Computed values

PBE+D3(BJ) predicts that trigonal HfTiS3Se (P3m1) has a theoretical electronic gap between occupied and empty levels of 0.000 eV.
DFT-PBEsol gives a sheet of Mo3S4SeTe (Cm) (2 layers) a theoretical Eg^dir of 1.103 eV.
PBE+D3(BJ) gives a (001)-oriented film of ZnP2 (around 14 Å in thickness) a theoretical bandgap of 1.51 eV.
SevenNet-l3i5 (machine-learned potential) predicts that rhombohedral In2Ga2SbP3 (R3m) (remark: doubtful: the cell and its end members may not have kept one structure) has a mixing energy relative to InGaP2 and InGaSb2 in the R3m structure of 11.90 meV per atom.
DFT-PBE gives P substituting for S (site 4 of 4) in MgCd2S2Se (P3m1) (25% P) a cell parameter a of 4.164 Å, a c-axis lattice parameter of 20.97 Å, a ⟨d⟩ from the doped site to its 4 NNs of 2.592 Å and a volumetric strain based on volume per atom of -0.051 %.
DFT (LDA) gives Ti2CrN3 (P-3m1) a density of states N(E) averaged over approximately EF ± 0.2 eV of 0.508 states/eV per atom, a spin polarization ratio near the Fermi energy of 18.27 % and a highest spin magnetic moment among all atomic sites of 1.871 μ_B.
rev-vdW-DF2 gives a sheet of MoReS4 (Cm) (1 layer) a density of states N(E) averaged over approximately EF ± 0.2 eV of 0.506 states/eV per atom.
MACE-MPA-0 (machine-learned potential) gives a neutral S vacancy (next to 3 Mo) in hexagonal TaMoS4 (P-6m2) (24-atom cell, chemical potentials of the pure elements) (remark: doubtful: it includes the strain energy of another functional's geometry) a defect formation enthalpy ΔHf of 2.51 eV.
DFT (LDA) gives the trigonal Ag3In(10-10) surface (P-3m1) (slab thickness = 7.8 Å) a theoretical bandgap of 0.00 eV.
DFT-PBEsol gives a (110)-oriented film of InP (approximately 8 Å thick, with As on the outermost P sites) a theoretical Eg^dir of 1.098 eV.
HSEsol predicts that a (010)-oriented film of ScIn2AlN4 (roughly 8 angstroms thick, using the ordered phase's crystallographic axes, outermost nitrogen atoms replaced by antimony) has a theoretical Eg^dir of 1.621 eV.
rev-vdW-DF2 predicts that the rhombohedral TiTaSi2(11-20) surface (R-3m) (slab thickness = 3.6 Å) has a WF of 4.63 eV.
WC gives Hg substituting for In (site 1 of 2) in In2GaN3 (P3m1) (1 in 8) a theoretical electronic gap between occupied and empty levels of 0.000 eV.
HSE06@PBE predicts that a 2D sheet of α-GeSe (Pnma) (4 ML) has an ionization potential (IP) of 4.91 eV. As measured, GeSe (orthorhombic layered, Pnma) has an ionisation energy of 5.48 eV (XPS).
DFT-PBEsol predicts that a substitutional Ti impurity at the In site (next to 4 Sb) in orthorhombic In2Al2AsSb3 (Pmm2) (12.5% Ti-doped) has a total spin magnetic moment of the cell of 0.997 μ_B and a highest spin magnetic moment among all atomic sites of 0.801 μ_B.
SevenNet-l3i5 (machine-learned potential) predicts that the orthorhombic SrSnO3(0 0 1) surface (Pnma) (slab thickness = 11.6 Å) has an E_surf of 1.10 J/m2.